Compound  Space group  Case  Method  Remark  Result  experimental value
Nb$_{8}$CN$_{4}$  P4/mmm, no. 123  -  hybrid DFT (HSE06)  -  density of states within about 0.4 eV of the Fermi level 0.420 states/eV per atom; shear modulus (Hill average) 141.5 GPa; Young's modulus (Hill average) 364.0 GPa; elastic constant C11 576.6 GPa; elastic constant C12 160.6 GPa; elastic constant C13 141.1 GPa  -
Rh$_{3}$BSn  P4/mbm, no. 127  -  r2SCAN+SOC  -  calculated band gap 0.00 eV  -
PuRu$_{3}$C  Pm-3m, no. 221  hafnium incorporated on the plutonium sublattice (Hf$_{\mathrm{Pu}}$), doped with 25% hafnium  vdW-DF2  -  density of states within about 0.4 eV of the Fermi level 1.021 states/eV per atom; spin polarisation near the Fermi level 60.34 %; net spin moment of the cell 12.04 μB; largest spin moment on one atom 4.390 μB  -
(010)-oriented monoclinic ruthenium tetraphosphide surface  -  film 11.6 angstroms in thickness  r2SCAN+rVV10  doubtful: it includes the strain energy of another functional's geometry  surface energy 2.15 J/m²  -
(010)-oriented Rb$_{2}$Cu$_{2}$ZrS$_{4}$ surface  C2/m, no. 12  film 3.8 angstroms in thickness  DFT (r2SCAN)  -  mean distance to the nearest neighbour 2.472 Å; distance between the film's outermost nuclei 3.989 Å; shortest distance between two atoms 2.195 Å  -
SnPt$_{3}$S$_{8}$  P2/m, no. 10  -  HSE12s  -  electron effective mass 0.49 electron masses  -
(110)-oriented IrPdCuGa surface  F-43m, no. 216  film 6.3 angstroms in thickness  BEEF-vdW  -  work function 5.16 eV  -
beta-Ti$_{3}$Au  Pm-3n, no. 223  hafnium incorporated on the titanium sublattice (Hf$_{\mathrm{Ti}}$), sublattice concentration 1/24  DFT (r2SCAN)  -  density of states within about 0.4 eV of the Fermi level 0.998 states/eV per atom  -
BaPdSn3  I4mm  (100) surface, 9.8 Å film  r2SCAN+SOC  doubtful  density of states within about 0.2 eV of the Fermi level 0.419 states/eV per atom  -
(100)-oriented Cd$_{4}$ZnSeTe$_{4}$ surface  I-4m2, no. 119  film 6.7 angstroms in thickness  hybrid DFT (HSE06)  -  calculated smallest direct gap 2.061 eV  -
Sr$_{4}$YSe$_{5}$  I4/m, no. 87  sulfur incorporated on the selenium sublattice (S$_{\mathrm{Se}}$) (next to 4 Sr and 2 Y), sublattice concentration 1/15  DFT (PBEsol)  -  density of states within about 0.4 eV of the Fermi level 0.252 states/eV per atom  -
Cu$_{2}$SnCl$_{6}$  R3, no. 146  lead incorporated on the copper sublattice (Pb$_{\mathrm{Cu}}$) (site 2 of 2), sublattice concentration 1/8  r2SCAN+D3(BJ)  -  net spin moment of the cell 1 μB; largest spin moment on one atom 0.208 μB  -
W$_{2}$Mo$_{3}$Se$_{10}$  Cm, no. 8  -  PET-OMAD-S+D3(BJ) (machine-learned potential)  -  lowest optical phonon at the zone centre (negative if imaginary) 53.27 cm⁻¹  -
(001)-oriented RbSb surface  P2$_{1}$2$_{1}$2$_{1}$, no. 19  film 6.4 angstroms in thickness  hybrid DFT (HSE06)  -  ionization energy 2.50 eV  -
(11-20)-oriented K$_{2}$CuCoH$_{6}$ surface  P-3m1, no. 164  film 5.6 angstroms in thickness  hybrid DFT (HSE06)  -  calculated smallest direct gap 2.986 eV  -
Cu$_{2}$Au$_{2}$InSb  Imm2, no. 44  -  hybrid DFT (HSE06)  -  calculated band gap 0.00 eV  -
Rb$_{2}$CaZn$_{2}$SeS$_{3}$  Cm, no. 8  -  SevenNet-0 (machine-learned potential)  -  shear modulus (Hill average) 13.18 GPa; Young's modulus (Hill average) 33.94 GPa; highest zone-centre vibration of the computed cell 282.4 cm⁻¹; energy of mixing from Rb2CaZn2Se4 and Rb2CaZn2S4 in the C2/m structure 0.029 meV/atom; Poisson's ratio (Hill average) 0.288; longitudinal speed of sound in a polycrystal 3.517 km/s  -
Sr2Pd4Ga3Al  P-4m2  -  DFT (r2SCAN)  -  lattice constant a 4.421 Å; lattice constant c 10.21 Å  -
InGa$_{2}$As$_{2}$Sb  I-4m2, no. 119  -  SevenNet-l3i5 (machine-learned potential)  -  shear modulus (Hill average) 22.05 GPa; Young's modulus (Hill average) 57.08 GPa; elastic constant C11 78.65 GPa; elastic constant C12 25.06 GPa; elastic constant C13 35.08 GPa; elastic constant C33 69.27 GPa  -
Fe6IrAl  C2/m  -  DFT (r2SCAN)  -  lattice constant a 7.142 Å; lattice constant b 4.124 Å; lattice constant c 7.180 Å; density 9.222 g/cm³; mean distance to the nearest neighbour 2.510 Å; mean distance from Al to its 8 nearest neighbours 2.535 Å  -
(11-20)-oriented Ca$_{3}$La$_{2}$ surface  R-3m, no. 166  film 3.7 angstroms in thickness  HISS  -  density of states within about 0.2 eV of the Fermi level 1.385 states/eV per atom  -
Mg$_{4}$Si$_{3}$GeP$_{2}$As$_{6}$  P1, no. 1  -  DFT (r2SCAN)  -  electron effective mass 0.35 electron masses  -
chalcopyrite copper indium telluride  -  mercury incorporated on the copper sublattice (Hg$_{\mathrm{Cu}}$), sublattice concentration 1/10  hybrid DFT (HSE06)  -  calculated widest gap near the Fermi level 0.818 eV; calculated gap between filled and empty levels 0.000 eV  undoped CuInTe2 (I-42d): band gap = 0.98 eV
Li$_{2}$InAlSe$_{4}$  I-42m, no. 121  lead incorporated on the indium sublattice (Pb$_{\mathrm{In}}$), sublattice concentration 1/4  optB86b-vdW  doubtful: it includes the strain energy of another functional's geometry  substitution energy 1.04 eV  -